Formula	Space group	System	Method	Remark	Result	measured
zincblende GeSi	-	(110) plane strained biaxially by +2%	HSE06 hybrid DFT	-	theoretical lowest direct band-gap energy E_dir 1.997 eV	-
Ba2GaNbO6	#139	cell parameters taken from Sr2GaNbO6	DFT (PBEsol)	-	theoretical lowest direct band-gap energy E_dir 3.530 eV	-
GaN2Sc	#166	uniaxial [11-20] strain of +2.4%, laterally clamped	GW (G₀W₀@HSE06)	-	theoretical lowest direct band-gap energy E_dir 4.076 eV	-
Br2ClF4ILi4	#38	-	PBEsol+D3	-	theoretical lowest direct band-gap energy E_dir 0.901 eV	-
Cd2SeTe	#122	at 0.5 GPa	HSE06 hybrid DFT	-	theoretical lowest direct band-gap energy E_dir 1.438 eV	-
high-pressure clinoenstatite (MgSiO3)	C2/c	at 2 GPa	HSE06 hybrid DFT	-	theoretical lowest direct band-gap energy E_dir 6.880 eV	MgSiO3 (enstatite, Pbca) at ambient pressure: band gap = 8.8 eV (300 K, normal-incidence specular reflectance)
BaSnS2	P21/m	-	r2SCAN meta-GGA	-	theoretical lowest direct band-gap energy E_dir 1.092 eV	BaSnS2 (monoclinic, P21/c): band gap = 2.4 eV
Ba3MoO6	C2/m	+1.5% biaxial strain in the (001) plane	AM05	-	theoretical lowest direct band-gap energy E_dir 2.390 eV	-
CdCsO4RbZn2	#8	-	HSE06 hybrid DFT	-	theoretical lowest direct band-gap energy E_dir 2.727 eV	-
Cd4HgSeTe4	#160	-	HSE06 hybrid DFT	-	theoretical lowest direct band-gap energy E_dir 0.770 eV	-
kesterite-type Cu2GeS4Zn	-	(100) plane strained biaxially by +3%	rMGGAC	doubtful: the run may have ended in a false, metastable or unconverged electronic or spin state	theoretical lowest direct band-gap energy E_dir 1.188 eV	unstrained Cu2GeS4Zn (I-4): band gap = 2.11 eV (10 K, optical transmission)
Cd3Se4Zn	#215	at 10 GPa	HSE06 hybrid DFT	-	theoretical lowest direct band-gap energy E_dir 2.070 eV	-
Al3PSb2	#44	-	DD-r²SCANH	-	theoretical lowest direct band-gap energy E_dir 1.563 eV	-
NaAgF2	P21/m	+1% uniaxial strain along [100]	r2SCAN meta-GGA	-	theoretical lowest direct band-gap energy E_dir 1.813 eV	-
As2BeMgP2Sn2	#1	(001) plane strained biaxially by +1%	HSE06 hybrid DFT	-	theoretical lowest direct band-gap energy E_dir 1.514 eV; energy relative to the unstrained structure 1.433 meV per atom; avg. in-plane stress (+ = tension) 0.970 GPa	-
NiRuSn2V2	#122	cell parameters taken from Ta2RuNiSn2	r²SCAN+rVV10	-	theoretical lowest direct band-gap energy E_dir 0.497 eV	-
BaF6Si	#166	+2% uniaxial deformation along [0001]	r2SCAN meta-GGA	-	theoretical lowest direct band-gap energy E_dir 8.667 eV	-
AlAsSZn	#160	(0001) plane strained biaxially by -1.2%	DFT (PBEsol)	-	theoretical lowest direct band-gap energy E_dir 1.152 eV	-
ScAlN2	Pmmn	-1.5% uniaxial strain along [100]	rSCAN	-	theoretical lowest direct band-gap energy E_dir 1.224 eV	-
Cd3MgS3Se	#156	at 1 GPa	DFT-LDA	-	theoretical lowest direct band-gap energy E_dir 0.976 eV	-
AuClCs3I2Rb	#6	-	RS-DDH	-	theoretical lowest direct band-gap energy E_dir 5.285 eV	-
CdHg3O4	Pm	+2% biaxial strain in the (010) plane, other dimensions held	rVV10	-	theoretical lowest direct band-gap energy E_dir 0.931 eV	-
Br6LaRb3	#148	-	DSH	-	theoretical lowest direct band-gap energy E_dir 7.828 eV	-
BiSb3STe5	R3m	-	DD-r²SCANH	-	theoretical lowest direct band-gap energy E_dir 0.544 eV	-
B1 MgTe	-	(001) plane strained biaxially by +1.5%	r²SCANh	-	theoretical lowest direct band-gap energy E_dir 3.157 eV	unstrained MgTe (zincblende, F-43m): band gap = 3.4 eV (direct, low temperature)
wolframite-type GaTaO4	P2/c	-2.4% biaxial strain in the (001) plane	HSE06 hybrid DFT	-	theoretical lowest direct band-gap energy E_dir 5.431 eV; energy relative to the unstrained structure 15.53 meV per atom; avg. in-plane stress (+ = tension) -10.15 GPa	-
Bi2S2Te	C2/m	+1.5% uniaxial strain along [100]	LDA (VWN)	-	theoretical lowest direct band-gap energy E_dir 1.001 eV	-
K6O2S	#162	-	PBEsol0	-	theoretical lowest direct band-gap energy E_dir 2.756 eV	-
beta-Ga2O3	#12	+1% uniaxial deformation along [010]	evGW0@r²SCAN	-	theoretical lowest direct band-gap energy E_dir 4.686 eV	unstrained Ga2O3 (β, C2/m): smallest direct gap = 4.9 eV (ARPES)
MgCdHg2Se4	I-42m	+0.8% uniaxial strain along [100]	GW (G₀W₀@r²SCAN)	-	theoretical lowest direct band-gap energy E_dir 1.079 eV	-
SrZrO3	Imma	-	HISS	-	theoretical lowest direct band-gap energy E_dir 6.150 eV	-
InGa2P2Sb	Imm2	-1.5% uniaxial strain along [010]	DD-PBE0	-	theoretical lowest direct band-gap energy E_dir 0.586 eV	-